First-principles data

Crystal  Space group  Case  Theory  Remark  Result  experimental value
Bi₄TeSe₅  Cm, #8  -  r2SCAN+D3(BJ)  -  a-axis length 20.04 angstrom; length of lattice vector b 4.181 angstrom; c-axis length 7.237 angstrom; volumetric mass density 7.497 g cm⁻³; average nearest-neighbor distance 2.911 angstrom; ∠(a, c) of the conventional cell 96.99 degrees  -
TiRu₂PtAl₂  Cmmm, #65  -  PBEsol+DMFT  -  theoretical energy gap 0.00 eV  -
CsLi₅Bi₂  P3m1, #156  -  GGA-PBEsol  -  volume per atom 27.8 Å^3/atom  -
Hf₃S₄Se₂  P3m1, #156  -  SOGGA11  -  conduction-band effective mass 0.57 mₑ  -
P₄Te₃  R3̄m, #166  -  DFT-LDA  -  volume per atom 21.7 Å^3/atom  -
Pb2Ti3O8  C2/m  -  r2SCAN meta-GGA  -  volume per atom 13.9 Å^3/atom  -
Nb₂IrCu  P4/mmm, #123  -  r2SCAN meta-GGA  -  density of states within about 0.2 eV of the Fermi energy 0.933 states/eV per atom; Drude plasma energy ħω_p averaged over directions 6.281 eV; in-plane Drude plasma frequency 6.730 eV; c-axis unscreened plasma energy 5.272 eV; direction-averaged resistivity scaling figure of merit (ρ_0λ) 6.717 10⁻¹⁶ Ω m²; basal-plane ρλ 5.750 10⁻¹⁶ Ω m²  -
Pt₃Te₂Se₄  Cm, #8  -  rVV10  -  ΔE_f -0.34 eV atom⁻¹  -
BaHfAu₂Ga₂  P6̄m2, #187  -  HSE06 hybrid DFT  -  density of states within about 0.2 eV of the Fermi energy 0.386 states/eV per atom  -
Ag₂ZnSiS₄  Pmn2₁, #31  -1% (001) biaxial strain  DFT-LDA  -  theoretical energy gap 1.19 eV  unstrained Ag2ZnSiS4 (monoclinic, Pc): band gap 3.28 eV (direct)
Fr₂CsK₃Br₆  C2/m, #12  -  r2SCAN+D4+SOC  -  theoretical energy gap 4.49 eV  -
CdMg₃SeTe₃  P3m1, #156  -  AK13  -  relative permittivity ε_r (electronic contribution, averaged over directions) 4.619; orientationally averaged refractive index in the long-wavelength limit 2.149  -
Ta₂FeCoPt₄  Cmmm, #65  -  PBEsol+SOC  -  density of states within about 0.2 eV of the Fermi energy 0.699 states/eV per atom; largest local spin magnetic moment μ_spin 2.271 μ_B; largest absolute orbital contribution to an atom's magnetic moment 0.100 μ_B  -
cubic perovskite CaNbO3  Pm-3m  -  LDA (VWN)  -  density of states within about 0.2 eV of the Fermi energy 0.235 states/eV per atom  -
AlTiSiN  P6₃mc, #186  -  DFT-LDA  doubtful: it includes the strain energy of another functional's geometry  ΔE_f -0.70 eV atom⁻¹  -
WMoRh₆  P6̄m2, #187  -  MACE-MPA-0 (machine-learned potential)  -  lowest optical phonon frequency at Γ (imaginary shown as negative) 103.6 cm-1  -
V₅Cr  P4/mmm, #123  -  HSE06 hybrid DFT  -  density of states within about 0.2 eV of the Fermi energy 1.081 states/eV per atom  -
Cd₄Zn₂Se₃STe₂  C2, #5  -  r2SCAN+D4  -  ΔE_f -0.69 eV atom⁻¹  -
Sc₂MgS₄  R3m, #160  -  HSE06 hybrid DFT  -  ΔE_f -1.83 eV atom⁻¹  -
rock-salt VC  -  +3.38% [110]/[001] shear strain  PET-OMat-S (machine-learned potential)  without LO-TO splitting  highest optical phonon frequency at Γ 565 cm-1  -
Cd₈Al  I4/mmm, #139  -  r2SCAN meta-GGA  without LO-TO splitting  highest optical phonon frequency at Γ 152 cm-1  -
GaIn₂AlN₄  I4̄, #82  -  r2SCAN meta-GGA  without LO-TO splitting  highest optical phonon frequency at Γ 681 cm-1  -
MgCdHg₂Se₄  I4̄2m, #121  -  HSE06 hybrid DFT  -  theoretical minimum direct band gap 1.113 eV  -
ZrNbRe₂  P4/mmm, #123  +2.25% [100]/[001] shear strain  PET-OMAD-S (machine-learned potential)  without LO-TO splitting  highest optical phonon frequency at Γ 265 cm-1  -
Ta₃NbNi₂  Fmm2, #42  -  HSE06 hybrid DFT  -  volume per atom 15.4 Å^3/atom  -
AsS₂  C2, #5  -  PET-OMat-S+D3(BJ) (machine-learned potential)  -  lowest optical phonon frequency at Γ (imaginary shown as negative) 31.68 cm-1  -
zinc-blende SiGe  F4̄3m, #216  under an applied pressure of 4.5 GPa  r2SCAN meta-GGA  -  theoretical minimum direct band gap 2.671 eV  -
rutile-type RuO₂  -  -  r2SCAN meta-GGA  -  lowest optical phonon frequency at Γ (imaginary shown as negative) 182.0 cm-1  -
BaWF₆  Fm3̄m, #225  -  SevenNet-l3i5 (machine-learned potential)  without LO-TO splitting  highest optical phonon frequency at Γ 598 cm-1  -
K6O2S  P-31m  at 3 GPa  r2SCAN meta-GGA  -  volume per atom 26.6 Å^3/atom  -
BiSb₃SeTe₅  R3m, #160  -  HSE06+D3(BJ)  doubtful: it includes the strain energy of another functional's geometry  ΔE_f -0.17 eV atom⁻¹  -
hexagonal-diamond Ge  P6₃/mmc, #194  uniaxial strain ε = +2% along [11̄00]  GFN1-xTB (tight binding)  without LO-TO splitting  highest optical phonon frequency at Γ 229 cm-1  unstrained Ge (4-layer polytype, P63/mmc): highest zone-centre phonon 299 cm⁻¹ (powder, Raman)